Calculated properties

| Compound | Space group | System | Functional | Computed VBM–CBM gap [eV] | experiment |
|---|---|---|---|---|---|
| zinc-blende BeS | F-43m | -1% biaxial strain in the (001) plane | HSE06 | 3.96 | unstrained BeS (F-43m): band gap = 5.5 eV |
| SnGeCSi₅ | P222, No. 16 | under uniaxial strain of -3% in the [001] direction | HSE06 | 0.00 | - |
| wurtzite InN | P63mc | +3% shear strain between [11-20] and [1-100] | PBE0 | 1.31 | unstrained InN (P63mc): band gap = 0.7 eV (photoluminescence) |
| WO3 | Pm-3m | - | HSE06@PBE | 2.17 | WO3 (P21/c): band gap = 2.7 eV (indirect) |
| NbIrCoAl | P4₂/mmc, No. 131 | - | PBEsol | 0.00 | - |
| ordered Si₀.₅Sn₀.₅ | I-4, No. 82 | (001) plane strained biaxially by +1.6%, remaining dimensions unchanged | HSE06 | 0.99 | - |
| Ti₃ZrC₃ | Cmcm, No. 63 | at the lattice parameters of Ti₃VC₃ | HSE06 | 0.00 | - |
| Fe₂Pd₂Ni₅ | C2/m, No. 12 | (010) biaxial strain, ε = +3% | HSE06 | 0.00 | - |
| SrHfP₂O₈ | P-3m1, No. 164 | - | r2SCAN | 4.89 | - |
| Ga₅Te₆ | C2/m, No. 12 | - | HSE06 | 0.00 | - |
| Ag₂Al₂S₃Te | C2, No. 5 | under uniaxial strain of +1.6% in the [001] direction | HSE06 | 2.61 | - |
| Mn₃Sn | Pm-3n, No. 223 | at the lattice parameters of V₃Sn | r2SCAN | 0.00 | unstrained Mn3Sn (P63/mmc): band gap = 0 eV (a metal, no gap) |
| Zr4AgC2Bi | P-6m2 | - | HSE06 | 0.00 | - |
| Sn₂ZrSe₅Te | P3m1, No. 156 | - | rev-vdW-DF2 | 0.00 | - |
| GaAlPAs | Pmm2, No. 25 | - | evGW0@r2SCAN | 1.95 | - |
| NbAs | I41md | +1.5% shear strain between [100] and [001] | HSE06 | 0.00 | unstrained NbAs (I41md): band gap = 0 eV (a metal, no gap) |
| In₂Ga₂BN₅ | R3m, No. 160 | - | HSE06 | 1.26 | - |
| Cu₂GeSSe₂ | Cmc2₁, No. 36 | - | r2SCAN | 0.31 | - |
| Si | C2/m, No. 12 | (010) biaxial strain, ε = +1.2% | DD-r2SCANH | 0.98 | unstrained Si (diamond-type): band gap = 1.1 eV (indirect) |
| Cd₂Hg₂SeTe₃ | Cm, No. 8 | - | revPBE0 | 1.07 | - |
| C₂N₂S | Pbca, No. 61 | (100) biaxial strain, ε = +2% | HSE06+D3(BJ) | 5.01 | - |
| Ti₂Al₃Pt₃ | R-3m, No. 166 | - | WC | 0.00 | - |
| TlGaF₆ | R-3, No. 148 | (0001) plane strained biaxially by +3%, remaining dimensions unchanged | WC | 2.81 | - |
| SiH3F | P21/c | - | rVV10 | 5.80 | - |
| V₆C₃N | R3, No. 146 | - | HSE06 | 0.00 | - |
| 1T-PtSe₂ | - | under uniaxial strain of +1% in the [11-20] direction | r2SCAN+rVV10 | 0.00 | PtSe2 (1T, P-3m1): band gap = 0.62 eV (film, bilayer, scanning tunneling spectroscopy) |
| rock-salt BeO | - | - | r2SCAN0 | 11.92 | BeO (P63mc): band gap = 10.6 eV |
| C2H9N11O8 | C2/c | at 1.5 GPa | DD-r2SCANH | 6.09 | - |
| ZrIrAs | P4/nmm | - | HISS | 0.00 | - |
| CrV₂ZnN | P4/mmm, No. 123 | at the lattice parameters of CrFe₂ZnN | LDA | 0.00 | - |
| Ni₂Se | Cmcm, No. 63 | under uniaxial strain of -2% in the [001] direction | optB88-vdW | 0.00 | - |
| Cu₂HgSiSeTe₃ | Cm, No. 8 | (100) biaxial strain, ε = +3% | HSE06 | 0.56 | - |